sX-LDA run on orthorhombic Sr3CaS4 [Cmmm] finished: calculated smallest direct gap = 2.931 eV
PBEsol run on monoclinic CZSiS [Pc], -1% uniaxial strain along [100] finished: volume = 17.5 Å³ per atom [experiment: unstrained Cu2ZnSiS4 (Pmn21): volume = 18.26 Å³/atom (296 K, diffraction)]